Computed values

## BAs, two-dimensional crystal
SCAN results
E_vac − E_CBM: 4.09 eV

## chalcopyrite AgGaSe2
DFT-r2SCAN results
V/N: 24.9 A^3/atom
lab value: volume = 24.42 Å³/atom (diffraction)

## NbWV2O8 (No. 10)
DFT-PBE results
V/N: 11.0 A^3/atom

## SnSe, sheet, +2.4% biaxial strain in its plane
DFT (LDA) results
ionization energy: 4.76 eV

## CuCo2Ni (Pmm2), +3.38% shear strain between [100] and [001]
MACE-MPA-0 (machine-learned potential) results
E_strained − E_unstrained: 3.077 meV/atom
shear stress τ: 2.627 GPa

## rocksalt KF, at 4 GPa
DFT-r2SCAN results
V/N: 17.2 A^3/atom
lab value: KF (Fm-3m) at ambient pressure: volume = 19.11 Å³/atom (diffraction)

## Na2In3Sn2Pb (No. 47)
DFT-PBE results
a: 4.674 Å
b-axis lattice constant: 4.798 Å
cell length c: 9.616 Å
crystal density: 6.431 g/cc
average nearest-neighbor distance: 3.334 Å

## SiO2 (No. 1), +1% biaxial strain in the (001) plane, other dimensions held
DFT (LDA) results
electron band mass: 1.69 m0
lab value: SiO2 (amorphous): electron mass = 0.5 m_e (film, tunnelling effective mass, thermally grown thin oxide, Fowler-Nordheim tunnelling)

## Pb3S2Se (No. 63)
PET-OMAD-S (machine-learned potential) results
E_form: -0.54 eV/atom

## RhCo (No. 156), +2.4% biaxial strain in the (0001) plane, other dimensions held
DFT-PBEsol results
average nearest-neighbor distance: 2.509 Å
shortest Co nearest-neighbour distance: 2.434 Å
largest Co–ligand distance in the first coordination shell: 2.665 Å

## ThAu2 (No. 191), at 6 GPa
SevenNet-0 (machine-learned potential) results
V/N: 21.8 A^3/atom
lab value: ThAu2 (P6/mmm) at ambient pressure: volume = 22.06 Å³/atom (diffraction)

## PtPd3GeSi3 (No. 6)
MACE-MPA-0 (machine-learned potential) results
lowest Γ-point phonon frequency excluding acoustic modes (imaginary reported as negative): 62.86 cm^-1

## defect chalcopyrite ZnGa2Te4 (I-4)
SCAN results
calculated lowest direct band-gap energy E_dir: 1.407 eV
lab value: band gap = 1.35 eV (defect chalcopyrite, 298 K)

## Ti6CN5 (No. 12), +2.25% biaxial strain in the (100) plane, other dimensions held
PET-OMat-S (machine-learned potential) results
E_strained − E_unstrained: 18.64 meV/atom
direction-averaged in-plane stress σ_ip (positive for tension): 13.05 GPa

## zincblende ZnSe (No. 216), -4.5% biaxial strain in the (001) plane
DFT (LDA) results
E_strained − E_unstrained: 26.18 meV/atom
direction-averaged in-plane stress σ_ip (positive for tension): -4.467 GPa

## TiS2 (No. 122), at 1 GPa
DFT-PBEsol results
volumetric strain: -5.705 %

## Heusler MnRu2Si (No. 225), +3% biaxial strain in the (001) plane, other dimensions held
RPBE results
calculated E_g: 0.00 eV

## Ta5Nb2Ru7 (P4/mmm), +1.5% biaxial strain in the (001) plane
MACE-MPA-0 (machine-learned potential) results
E_strained − E_unstrained: 6.555 meV/atom
direction-averaged in-plane stress σ_ip (positive for tension): 4.041 GPa

## HfTi3Si4 (Pmmm), +0.5% biaxial strain in the (001) plane
DFT-PBE results
a: 3.728 Å
b-axis lattice constant: 4.350 Å
cell length c: 7.619 Å
crystal density: 5.838 g/cc
average nearest-neighbor distance: 2.646 Å
shortest Hf nearest-neighbour distance: 2.715 Å

## LaSbTe (No. 129)
WC results
remark: doubtful
density of states within about 0.2 eV of the Fermi energy: 0.224 states/eV per atom

## NbCoCu (No. 74), +2.4% uniaxial strain along [001], other dimensions held
DFT-PBEsol results
density of states within about 0.2 eV of the Fermi energy: 1.305 states/eV per atom
spin polarisation of the electronic states near the Fermi level: 7.75 %
largest atomic spin magnetic moment: 0.300 μB
E_strained − E_unstrained: 6.982 meV/atom
stress along the uniaxial loading direction (positive for tension): 7.139 GPa

## SnSSe (No. 8)
PBE+D3(BJ) results
electron band mass: 0.32 m0

## InAlCdO4 (No. 160)
SevenNet-l3i5 (machine-learned potential) results
G_H: 39.39 GPa
Young's modulus (Voigt–Reuss–Hill average): 108.7 GPa
elastic tensor component C11: 202.6 GPa
elastic tensor component C12: 111.0 GPa
elastic tensor component C13: 117.1 GPa
elastic tensor component C33: 276.7 GPa

## TiMoN (No. 109), +2.4% uniaxial strain along [100], other dimensions held
DFT-PBEsol results
density of states within about 0.2 eV of the Fermi energy: 0.837 states/eV per atom
E_strained − E_unstrained: 9.067 meV/atom
stress along the uniaxial loading direction (positive for tension): 9.992 GPa